{"formula": "LiMnP", "sg": "Pnma, No. 62", "xc": "r2SCAN meta-GGA", "maximum atomic magnetic moment μ_max [μ_B]": 3.68, "net magnetization [T]": 0.00, "energy advantage of parallel spin alignment over the best alternative arrangement [meV per magnetic atom]": -475}
{"formula": "monoclinic germanium monophosphide", "xc": "r2SCAN meta-GGA", "volumetric mass density [g/cm³]": 3.78, "E_hull (compound itself excluded from the hull) [meV atom⁻¹]": -13, "crystal binding energy relative to isolated atoms [eV atom⁻¹]": 3.66, "experiment": "GeP (tetragonal high-pressure phase (distorted NaCl), quenched, I4mm): density = 4.9 g/cm³ (X-ray density)"}
{"formula": "Ta₄Fe₅Si₃", "sg": "Amm2, No. 38", "case": "no spin", "xc": "DFT (PBE)", "formation energy per atom [eV atom⁻¹]": -0.46}
{"formula": "CdS₂O₇ (cadmium pyrosulfate)", "sg": "P2₁/c, No. 14", "xc": "r2SCANh", "formation energy per atom [eV atom⁻¹]": -1.42}
{"formula": "LiCrGe₂O₆", "sg": "C2/c, No. 15", "xc": "r2SCAN+U", "ΔV/V0 on Li insertion (V0 = volume of the Li-free host) [%]": 2.7, "mean deinsertion voltage from the starting composition to the Li-free host [V]": 4.60, "average Li binding energy [eV atom⁻¹]": 4.60, "energy above competing phases after complete Li removal [meV atom⁻¹]": 148, "energy above hull (E_hull) of the Li-free host framework [meV atom⁻¹]": 148}
{"formula": "TiB₄", "sg": "Cmcm, No. 63", "xc": "DFT (PBE)", "bulk elastic modulus [GPa]": 246}
{"formula": "Hg₃TeBr₆", "sg": "P1, No. 1", "xc": "r2SCAN+rVV10", "formation energy per atom [eV atom⁻¹]": -0.46}
{"formula": "YAgGe", "sg": "P6̄2m, No. 189", "xc": "DFT (PBE)", "net magnetic moment μ [μ_B/atom]": 0.00}
{"formula": "MgCd2Bi2", "sg": "C2/c", "xc": "DFT (PBEsol)", "formation energy per atom [eV atom⁻¹]": -0.04}
{"formula": "matlockite-type bismuthyl bromide", "xc": "vdW-DF3-opt2", "volume [Å3/atom]": 21.0, "experiment": "volume = 20.64 Å³/atom (diffraction)"}
{"formula": "CoTiF₆", "sg": "R3̄, No. 148", "xc": "r2SCAN+U", "theoretical specific capacity for lithium insertion [mAh/g]": 118, "average Li intercalation voltage [V]": 2.60}
{"formula": "Mg₂Ni₆BH", "sg": "Fm3̄m, No. 225", "xc": "DFT (PBEsol)", "formation energy per atom [eV atom⁻¹]": -0.30}
{"formula": "MgSO4", "sg": "P-43m", "xc": "HSE06 hybrid DFT", "calculated bandgap [eV]": 6.99}
{"formula": "MnMoN₂", "sg": "R3m, No. 160", "case": "double counting: following, kelvin: 600", "xc": "PBEsol+DMFT at 600 K", "spectral weight on magnetic ions normalised to the total at the poorer edge of the DMFT energy gap, assigned 0 if there is no gap or a broad band sets it [%]": 9}
{"formula": "W₃Mn₃B₄", "sg": "Amm2, No. 38", "xc": "r2SCAN meta-GGA", "calculated bandgap [eV]": 0.00}
{"formula": "SiPN₃", "sg": "P2₁, No. 4", "xc": "r2SCAN+rVV10", "formation energy per atom [eV atom⁻¹]": -0.87}
{"formula": "HgPd₄Te₃", "sg": "Imm2, No. 44", "xc": "r2SCAN meta-GGA", "volume [Å3/atom]": 21.2}
{"formula": "K₃SbSe₄ (potassium tetraselenoantimonate)", "sg": "R3c, No. 161", "xc": "r2SCAN meta-GGA", "volume [Å3/atom]": 32.7, "experiment": "volume = 31.74 Å³/atom (diffraction)"}
{"formula": "β-platinum(IV) oxide", "sg": "Pnnm, No. 58", "case": "no spin", "xc": "r2SCAN meta-GGA", "calculated bandgap [eV]": 0.83, "experiment": "PtO2 (P-3m1): band gap = 1.3 eV (film, optical)"}
{"formula": "MoSb₂O₆", "sg": "Fmm2, No. 42", "xc": "r2SCAN+D4", "net magnetic moment μ [μ_B/atom]": 0.00}
{"formula": "ZnMn₃O₄", "sg": "P4̄3m, No. 215", "xc": "r2SCAN+U", "volumetric mass density [g/cm³]": 4.74, "E_hull (compound itself excluded from the hull) [meV atom⁻¹]": 18}
{"formula": "CaTiN2", "sg": "I-42d", "xc": "DFT (PBE)", "volumetric mass density [g/cm³]": 3.29, "crystal binding energy relative to isolated atoms [eV atom⁻¹]": 5.77}
{"formula": "Bi₂Ge₂TeSe₄", "sg": "P3̄m1, No. 164", "xc": "r2SCAN+D4", "formation energy per atom [eV atom⁻¹]": -0.27}
{"formula": "UIrSn", "sg": "P6̄2m, No. 189", "xc": "DFT (PBE)", "volumetric mass density [g/cm³]": 14.28, "E_hull (compound itself excluded from the hull) [meV atom⁻¹]": -13, "crystal binding energy relative to isolated atoms [eV atom⁻¹]": 6.04, "density of states at the Fermi level [per eV per atom]": 1.84}
{"formula": "LaTiO₃Br", "sg": "C2/m, No. 12", "xc": "r2SCANh", "volume [Å3/atom]": 17.5}
{"formula": "FrCsSn₂I₆", "sg": "Fm3̄m, No. 225", "xc": "HSE06 hybrid DFT", "calculated lowest direct bandgap [eV]": 0.51}
{"formula": "KRhO₂", "sg": "R3̄m, No. 166", "xc": "DFT (PBE)", "volumetric mass density [g/cm³]": 5.57, "crystal binding energy relative to isolated atoms [eV atom⁻¹]": 4.26}
{"formula": "CoO (cobalt monoxide)", "sg": "P6₃/mmc, No. 194", "xc": "r2SCAN+U", "volumetric mass density [g/cm³]": 6.41, "experiment": "CoO (CoO(I), NaCl structure, Fm-3m): density = 6.4 g/cm³"}
{"formula": "Ag6V2O7", "sg": "R-3", "xc": "HSE06 hybrid DFT", "calculated bandgap [eV]": 1.61}
{"formula": "calcite (calcium carbonate)", "xc": "an optimally tuned hybrid", "calculated bandgap [eV]": 9.27}
{"formula": "LiAlF₄ (lithium aluminum tetrafluoride)", "sg": "I4₁md, No. 109", "xc": "r2SCAN meta-GGA", "formation energy per atom [eV atom⁻¹]": -3.62}
{"formula": "KNaFeO₃", "sg": "Cmcm, No. 63", "xc": "r2SCAN+U", "net magnetic moment μ [μ_B/atom]": 0.00}